Computed values

compound & space group & case & method & volume [Å³/atom] & experiment \\
\hline
YO & #225 & - & r2SCAN & 14 & - \\
hexagonal TaB$_2$ & - & - & PBEsol & 9 & volume = 8.90 Å³/atom (diffraction) \\
Cs3BP2 & C2/c & - & HSE06+D3 & 35 & volume = 36.78 Å³/atom (diffraction) \\
ordered Hg$_{0.75}$Zn$_{0.25}$Te & #215 & - & HSE06+D3 & 32 & - \\
TlAuBr4 & C2/c & - & r2SCAN+rVV10 & 31 & - \\
BaPt & #194 & - & r2SCAN+rVV10 & 30 & volume = 30.01 Å³/atom (293 K, diffraction) \\
SrTh$_2$As$_3$ & #71 & - & r2SCAN+rVV10 & 28 & - \\
Nb$_4$Ni$_5$Sn$_5$ & #82 & - & r2SCAN & 19 & - \\
Bi8OsSb3S16Br4 & C2/m & - & r2SCAN+rVV10 & 24 & - \\
ordered Zr$_{0.5}$Ti$_{0.5}$S$_3$ & #6 & - & r2SCAN+rVV10 & 20 & - \\
YZrPd6 & P4/mmm & - & r2SCAN & 17 & - \\
HfGe & Pnma & no spin & r2SCAN & 18 & - \\
Zr$_3$As$_2$ & #62 & - & r2SCAN & 20 & - \\
CuAuS & #67 & - & r2SCAN & 22 & - \\
Au$_9$Si$_2$O$_8$(NO$_3$) & #1 & - & r2SCAN & 15 & - \\
TaNb2Si2 & P4/mbm & - & r2SCAN & 16 & - \\